First-principles data

Compound  Symmetry  Functional  Result  experimental value
Sc8Ge3BiTe4  R-3m  DFT (r2SCAN)  B0 70 GPa  -
Sr2Ag2Zn3  C2/m  DFT (r2SCAN)  Ag 4d orbital occupancy per atom 9.9; silver 4d band centre (filled states only, Fermi level at zero) -5.08 eV; Zn 3d orbital occupancy per atom 10; zinc 3d band centre (filled states only, Fermi level at zero) -7.51 eV  -
Ba₂CoLa₂O₁₂W₂  R3̄m  r2SCAN+U  Co local moment 2.60 μB  -
I₆In₂PbSr  R3  r2SCAN+rVV10  E above hull 68 meV/atom; cohesive energy 2.85 eV/atom; ρ 4.69 g/cm^3; SOC-corrected formation energy -0.904 eV/atom  -
CsCl-type CaPd  -  DFT (r2SCAN)  formation enthalpy -0.66 eV/atom  -
Ca₃Mn₂O₇  Cmc2₁  DFT (r2SCAN)  average spin moment per Mn atom including induced moments 2.93 μB  -
Sc5TiIn2  Amm2  DFT (r2SCAN)  shear modulus of elasticity 44.5 GPa; elastic modulus 111 GPa; Poisson ratio 0.24; ρ 4.66 g/cm^3; K 71.5 GPa; universal elastic anisotropy index 0.13  -
Rb3La2PuSe6  C2/m  r2SCAN+rVV10  minimum Pu–Se interatomic distance 2.96 Å; minimum La–Se interatomic distance 3.02 Å; minimum Rb–Se interatomic distance 3.43 Å  -
LaY3S4  Cmmm  DFT (r2SCAN)  unscreened plasma energy of the conduction electrons 6.01 eV; minimum principal-axis bare plasma energy ħω_p,min 5.89 eV; lowest plasmon energy 3.02 eV; transparency bandwidth above the plasmon resonance 0.00 eV; localised surface plasmon Q factor (−ε1/ε2) for 633 nm light 2.6; total solar absorptance of an opaque surface 26 %  -
B₂Co₂Y  I4/mmm  DFT (r2SCAN)  position of the reflectivity dip 410 nm; dip reflectance 34 %  -
La2YScBi4  P2/m  r2SCAN+rVV10  minimum Sc–Bi interatomic distance 3.08 Å; minimum Y–Bi interatomic distance 3.14 Å; minimum La–Bi interatomic distance 3.25 Å  -
CaPdZn  Pnma  DFT (r2SCAN)  minimum Pd–Zn interatomic distance 2.60 Å; minimum Ca–Pd interatomic distance 3.03 Å  -
AgO₉Pu₂Rb₃  P3̄m1  r2SCAN shifted to the HSE06 gap  long-wavelength index of refraction 2.45; ion-clamped dielectric constant 5.99; index of refraction at 589 nm 2.80; long-wavelength birefringence 0.036; birefringence at a wavelength of 589 nm 0.109; energy at which direct absorption first reaches 1 per micrometre 2.29 eV  -
C15 Co₂Hf  -  DFT (r2SCAN)  real part of the dielectric function at 633 nm -1.7; dielectric loss factor ε″ at 633 nm wavelength 37  -
Ag₅Au₅Mg₂  C2/m  DFT (r2SCAN)  minimum Mg–Au interatomic distance 2.81 Å; minimum Mg–Ag interatomic distance 2.83 Å; Ag–Ag nearest-neighbor distance 2.87 Å; minimum Ag–Au interatomic distance 2.87 Å  -
NNbO  C2/m  hybrid DFT (HSE06)  calculated min. direct gap 2.94 eV; calculated electronic band gap Eg with SOC included 2.84 eV  NNbO (P21/c): band gap 2.1 eV (film)
CsO₆PtU  Imma  DFT (r2SCAN)  average Bader volume per Cs atom 37.8 Å^3; average Bader volume per Pt atom 11.7 Å^3; average Bader volume per U atom 14.2 Å^3; average Bader volume per O atom 14.6 Å^3  -
AuIrNbZn  P4mm  DFT (r2SCAN)  EFG Vzz (Nb) 2.47 ×10²¹ V/m²; asymmetry parameter of the electric field gradient at Nb 0.00; unsigned quadrupole coupling constant (QCC) of Nb 19.1 MHz; max. NQR freq. (Nb) 3.18 MHz; EFG Vzz (Zn) 1.22 ×10²¹ V/m²; asymmetry parameter of the electric field gradient at Zn 0.00  -
BaBeN₄Th₂  Cmcm  DFT (r2SCAN)  formation enthalpy -1.51 eV/atom  -
Cs2Na3H5  C2/m  hybrid DFT (HSE06)  calculated electronic band gap 4.16 eV  -
CP₂Te₃Y₆  C2/m  DFT (r2SCAN)  unscreened plasma energy of the conduction electrons 3.27 eV; minimum principal-axis bare plasma energy ħω_p,min 2.15 eV; lowest plasmon energy 1.21 eV; transparency bandwidth above the plasmon resonance 0.00 eV; total solar absorptance of an opaque surface 65 %; luminous transmittance T_lum for a 10 nm thin film 45 %  -
Al₄AuGe₂Y  R3̄m  DFT (r2SCAN)  average Bader volume per Y atom 16.6 Å^3; average Bader volume per Au atom 39.3 Å^3; average Bader volume per Al atom 8.1 Å^3; average Bader volume per Ge atom 34.9 Å^3  -
Cl₆MnPa  P3̄1m  hybrid DFT (HSE06)  calculated min. direct gap 2.62 eV  -
LaSc₃Se₆  P2₁/m  DFT (r2SCAN)  K 65.6 GPa  -
Pd₁₂V  Im3̄  DFT (r2SCAN)  net magnetic moment μ 0.00 μB/atom  -
LiGdOSe  P4/nmm  r2SCAN shifted to the HSE06 gap  energy at which direct absorption first reaches 1 per micrometre 3.86 eV; calculated onset energy in excess of the band gap Eg 0.32 eV; energy at which direct absorption first reaches 10 per micrometre 4.40 eV; direct-transition absorption coefficient α(589 nm) 0.00 per μm; maximum theoretical PV efficiency for a 0.5-micrometer-thick absorber (direct absorption only) 0.3 %  -
InNi₂Sn₂  Pmmn  DFT (r2SCAN)  minimum Ni–Sn interatomic distance 2.64 Å; minimum Ni–In interatomic distance 2.70 Å  -
CaGa₂S₄  P2₁/c  hybrid DFT (HSE06)  calculated electronic band gap 3.53 eV  CaGa2S4 (orthorhombic, Fddd): band gap 4.2 eV
LaMg₃Pd₂  P6/mmm  DFT (r2SCAN)  La 5d orbital occupancy per atom 2.4; lanthanum 5d band centre (filled states only, Fermi level at zero) -1.96 eV; La 4f orbital occupancy per atom 0.1; lanthanum 4f band centre (filled states only, Fermi level at zero) -1.74 eV; Pd 4d orbital occupancy per atom 9.6; palladium 4d band centre (filled states only, Fermi level at zero) -3.22 eV  -
Fe₂Pd₇Pt₂  P1̄  DFT (r2SCAN)  Fermi-level density of states 0.64 per eV per atom  -
In3OCl7  P3m1  r2SCAN+rVV10  in-plane (ab) hole effective mass 6.4 m0; effective mass of holes in the c direction 31 m0  -
CaZn3Ga2  Immm  DFT (r2SCAN)  EFG Vzz (Ca) 1.21 ×10²¹ V/m²; asymmetry parameter of the electric field gradient at Ca 0.74; unsigned quadrupole coupling constant (QCC) of Ca 1.20 MHz; max. NQR freq. (Ca) 0.242 MHz  -